First-principles data

Compound  Space group  Functional  Volume per atom [A^3/atom]  experiment
SrMgIn  Pnma  DFT-r2SCAN  30.5  -
RbSc(SO4)2  C2/m  r2SCAN+rVV10  15.1  -
gallium monoselenide (GaSe)  Pnnm  DFT-HSE06  26.6  GaSe (P63/mmc): volume 24.24 Å³/atom (diffraction)
calcium zirconium hexafluoride (CaZrF<sub>6</sub>)  R-3  r2SCAN+rVV10  15.9  -